DFT results

We ran LDA on Pb$_{3}$BiV$_{3}$O$_{12}$ (Cc) and found that its theoretical band gap is 2.45 eV.
We ran r²SCAN+U+rVV10 on iron(II) bromide (P$\bar{3}$m1) and found that its theoretical band gap is 2.56 eV.
When K$_{2}$FeGe$_{3}$Se$_{8}$ (P2$_{1}$) is calculated with r²SCAN+D4, the theoretical band gap is 0.77 eV. Experiment gives it a band gap of 1.95 eV (monoclinic).
We ran HSE06 on pyrochlore Cd$_{2}$Re$_{2}$O$_{7}$ and found that its theoretical band gap is 0.00 eV. In the lab, it shows a band gap of 0 eV (pyrochlore, a metal, no gap).
When pyrophanite (manganese titanate) (R$\bar{3}$) (after r2SCAN+U structural relaxation) is calculated with G0W0@HSE06 with spin-orbit coupling, the theoretical band gap is 4.18 eV.
When Ba$_{2}$GdInSe$_{5}$ (Cmc2$_{1}$) is calculated with r²SCAN0, the theoretical band gap is 3.03 eV. Experiment gives it a band gap of 2.24 eV (diffuse reflectance).
We ran AM05 on Cs2HgCl4 (Pnma) and found that its theoretical band gap is 3.15 eV.
We ran BLYP on chalcopyrite silver gallium sulfide and found that its theoretical band gap is 0.71 eV. In the lab, it shows a band gap of 2.7 eV.